1. BaSr2CaSeS3 in Pm: optB88-vdW mean atomic volume 28.9 Å^3/atom
2. BaHfSe3 in P-1: DD-r²SCANH computed electronic band gap 1.11 eV
3. MgCd5S2Te4 in P3m1, under an applied pressure of 1.5 GPa: PET-OMAD-S (machine-learned potential) (remark: without LO-TO splitting) highest optical phonon frequency at Γ 364 1/cm
4. CaCoRuGe2 in I-4m2: HISS electronic density of states near the Fermi level (within about 0.2 eV) 0.340 states/eV per atom
5. Ba3SrTa2O9 in P-3m1, -1.2% biaxial strain in the (10-10) plane: GGA-PBEsol (remark: without LO-TO splitting) highest optical phonon frequency at Γ 838 1/cm
6. YAuO2 in R-3m: MACE-MPA-0 (machine-learned potential) C44 17.52 GPa, ν_H 0.369
7. ZrPdGa in P-6m2, on the lattice of NbPdGa: r²SCAN average distance from each atom to its closest neighbor 2.633 Å, mean distance between the zirconium site and the 14 closest atoms 2.892 Å
8. Ga4NP2Sb in P3m1, -2% uniaxial strain along [1-100]: HISS electronic density of states near the Fermi level (within about 0.2 eV) 0.055 states/eV per atom, total energy per atom referenced to zero strain 2.058 meV/atom, uniaxial stress (+ tensile, − compressive) -2.195 GPa
9. CdSnAsSb in R3m: PET-OMat-S (machine-learned potential) modulus of rigidity (Hill average) 15.05 GPa, isotropic Young's modulus in the Voigt–Reuss–Hill (VRH) scheme 39.73 GPa, C11 70.57 GPa, C12 32.45 GPa, C13 17.38 GPa, C33 59.89 GPa
10. PdAg2F6 in P-31m: GW (G0W0@HSE06) computed lowest direct band-gap energy E_dir 3.050 eV
11. Ge4S3Te in R3m: DFT-LDA mean atomic volume 23.2 Å^3/atom
12. SiC in Cmmm, under an applied pressure of 2 GPa: vdW-DF3-opt2 mean atomic volume 14.3 Å^3/atom; vs experimental value: SiC (R3m) at ambient pressure: volume = 10.33 Å³/atom (diffraction)
13. Fe3PbSb2 in P-6m2: MACE-MPA-0 (machine-learned potential) E_f 0.18 eV/atom
14. LaNi3Ag2 in Cmmm: r²SCAN+rVV10 E_f -0.12 eV/atom
15. Zr2WSi2 in P4/mbm: GGA-PBEsol mean atomic volume 16.7 Å^3/atom
16. beta-PbO, biaxially strained by -0.5% in the (100) plane: r²SCAN+rVV10 total energy per atom referenced to zero strain 0.329 meV/atom, average in-plane stress (tensile positive) -0.548 GPa
17. Lu2Ti2O7 in C2/m: AM05 computed electronic band gap 3.64 eV
18. BeNa2SnS4 in I-4: PET-OMat-S (machine-learned potential) C44 23.96 GPa, ν_H 0.308, speed of sound (longitudinal, polycrystalline) 4.532 km s⁻¹, polycrystalline shear wave velocity 2.385 km s⁻¹, Debye temperature Θ_D from the average sound velocity 278.6 K
19. SrCaNBr in R-3m: HSE computed lowest direct band-gap energy E_dir 3.264 eV
20. WCu5 in C2/m: r²SCAN ρ 11.27 g/cm^3, average distance from each atom to its closest neighbor 2.461 Å, a 8.263 Å, lattice parameter b 4.223 Å, c lattice constant 5.129 Å, β angle of the conventional unit cell 124.3 degrees
21. Ti3Pd2 in I4/mmm: HSE12s computed electronic band gap 0.00 eV
22. BaCoPtP2 in I-4m2: SevenNet-l3i5 (machine-learned potential) mean atomic volume 19.8 Å^3/atom
23. CaAgBi in F-43m: r²SCAN+D3(BJ) mean atomic volume 27.1 Å^3/atom
24. In2GaAlSb2P2 in P1: GGA-PBEsol theoretical Vickers hardness (H_v, empirical model) 4.751 GPa, speed of sound (longitudinal, polycrystalline) 4.553 km s⁻¹, polycrystalline shear wave velocity 2.530 km s⁻¹, Debye temperature Θ_D from the average sound velocity 280.7 K
25. Y2ScInO in P4/mmm: MACE-MPA-0 (machine-learned potential) lowest zone-centre optic mode frequency (negative when imaginary) 101.8 1/cm
26. β′-MoO3, biaxially strained by -1% in the (001) plane: GGA-PBEsol lowest zone-centre optic mode frequency (negative when imaginary) 28.72 1/cm, ⟨ε_∞⟩ 6.277, directionally averaged long-wavelength refractive index 2.505; vs experimental value: unstrained MoO3 (Pnma): electronic permittivity = 5.31, refractive index = 2.3
27. coloradoite (HgTe), under an applied pressure of 4 GPa: GGA-PBEsol a 6.344 Å, ρ 8.540 g/cm^3, average distance from each atom to its closest neighbor 2.747 Å, shortest bond length from Hg to its first coordination sphere 2.747 Å, maximum first-shell bond length around mercury 2.747 Å, dilatation ΔV/V -7.484 %; vs experimental value: HgTe (F-43m) at ambient pressure: density = 8.17 g/cm³; HgTe (zincblende, F-43m) at ambient pressure: a = 6.453 Å (300 K)
28. LiZn2GaAl in I-4m2: GGA-PBEsol electronic density of states near the Fermi level (within about 0.2 eV) 0.378 states/eV per atom
29. Ni2PbO4 in Fd-3m: MS2 net spin moment 0.57 Bohr magnetons per atom
30. LiTlZrF6 in P312, biaxially strained by +3% in the (0001) plane: MACE-MPA-0 (machine-learned potential) mean atomic volume 19.1 Å^3/atom
31. LaHfPd2 in P4/mmm: GGA-PBEsol lowest zone-centre optic mode frequency (negative when imaginary) 59.59 1/cm
32. CrB in Cmcm, sheared by +2.4% between the [100] and [010] axes: GGA-PBEsol (remark: without LO-TO splitting) highest optical phonon frequency at Γ 837 1/cm